Calculated properties

(101)-oriented tetragonal NaAlH4 surface, slab thickness = 4.5 Å by HISS → theoretical smallest direct gap 6.607 eV
Nb2 Si6 W1 (space group C222, No. 21) by HSE → density of states within about 0.4 eV of the Fermi level 0.221 states/eV per atom
Al1 Mn2 Rh4 Si1 (space group P4/mmm, No. 123) by GGA-PBEsol → volume 13.1 Å³/atom
ZrIr2 (space group I41/amd) by r²SCAN → lattice constant a 3.954 Å, lattice constant c 24.86 Å
HfS3 (space group P21/m), V substituting for Hf, 1 in 8 by DD-RSH-CAM → theoretical widest gap near the Fermi level 2.221 eV, theoretical gap between filled and empty levels 2.221 eV, net spin moment of the cell 1 μB, largest spin moment on one atom 1.616 μB; vs measured: undoped HfS3 (monoclinic P2_1/m, P21/m): band gap 2.45 eV (single crystal, UV-VIS absorption)
O3 V1 Y1 (space group Pnma, No. 62), H-on-O substitution (H_O) (4-fold site), site fraction 1/24 by r2SCAN+D3(BJ) → net spin moment of the cell 17 μB, largest spin moment on one atom 1.778 μB
Al2NP (space group Pmc21) by r²SCAN → theoretical widest gap near the Fermi level 0.992 eV, theoretical gap between filled and empty levels 0.992 eV
Ag1 Ca1 Sb1 (space group Pnma, No. 62) by PET-MAD-S 1.6 (machine-learned potential) → energy of formation -0.80 eV/atom
(11-20)-oriented La1 Mn1 O6 Sb1 surface (space group P312, No. 149), slab thickness = 10.2 Å by HSE → mean distance to the nearest neighbour 1.923 Å, distance between the film's outermost nuclei 9.539 Å, shortest distance between two atoms 1.700 Å
Al9 Mo1 Pt1 W1 (space group P312, No. 149), neutral Al vacancy (VAl) (site 3 of 4), calculated in a cell of 36 atoms by WC → density of states within about 0.4 eV of the Fermi level 0.470 states/eV per atom
(101)-oriented Rh2 Y1 Zn2 surface (space group P4/mbm, No. 127), slab thickness = 11.2 Å by r2SCAN+D3(BJ)-ATM → density of states within about 0.2 eV of the Fermi level 0.376 states/eV per atom
CuTa2O6 (space group Imm2), (100) surface, 11.3 Å film by HSE → theoretical band gap 2.93 eV; vs measured: bulk CuTa2O6 (phase not stated): band gap 2.4 eV
Li1 S2 Y1 (space group I41/amd, No. 141), neutral antisite Li on the Y sublattice (LiY), calculated in a cell of 32 atoms by EV93 (remark: doubtful: the moment doesn't fit the electron count, so bands are partly filled on this k-mesh) → net spin moment of the cell 0.960 μB, largest spin moment on one atom 0.085 μB
Ni4 P2 Zr1 (space group P42/mnm, No. 136), neutral Zr vacancy (VZr), calculated in a cell of 28 atoms by BEEF-vdW → density of states within about 0.4 eV of the Fermi level 0.697 states/eV per atom
Pb1 Se2 Sn1 (space group P-1, No. 2), neutral antisite Pb on the Sn sublattice (PbSn) (site 1 of 2), 24-atom supercell, referenced to the pure elements by r²SCAN (remark: doubtful: the cells may differ in a second way, such as a distortion that only some of them made, so their differences needn't come from the stated change) → defect formation energy -0.61 eV
Al1 Ru4 Ta2 Ti1 (space group R-3m, No. 166) by HSE → theoretical band gap 0.00 eV
(010)-oriented N6 Ta1 Ti2 Zr3 surface (space group C2/m, No. 12), slab thickness = 9.4 Å by r2SCAN+SOC → theoretical band gap 0.00 eV
(101)-oriented Ir1 Nb3 Pt2 surface (space group P4/mmm, No. 123), slab thickness = 10.9 Å by GGA-PBEsol → density of states within about 0.2 eV of the Fermi level 0.900 states/eV per atom
Br1 Cl6 Cs2 Cu1 (space group I4/mmm, No. 139) by DFT-LDA (remark: doubtful: it includes the strain energy of another functional's geometry) → energy of formation -1.33 eV/atom
ScPt3Ga3 (space group R-3), (10-11) surface, 11.0 Å film by HISS → work function 4.38 eV
Pt1 Se1 Te1 (space group P21/m, No. 11), neutral Pt vacancy (VPt), 24-atom supercell, referenced to the pure elements by DFT-LDA (remark: doubtful: it includes the strain energy of another functional's geometry) → defect formation energy 1.70 eV
Hf1 Se8 Zr3 (space group R-3m, No. 166), 2D sheet, 2L by rVV10 → mean electron mass 0.35 m_e
(010)-oriented Al5 Cu2 Ir2 Ni1 surface (space group Amm2, No. 38), slab thickness = 6.3 Å by HSE → density of states within about 0.2 eV of the Fermi level 0.253 states/eV per atom
(100)-oriented As1 Te1 U1 surface (space group P4/nmm, No. 129), slab thickness = 4.1 Å by GGA-PBEsol → mean distance to the nearest neighbour 2.844 Å, distance between the film's outermost nuclei 2.870 Å, shortest distance between two atoms 2.750 Å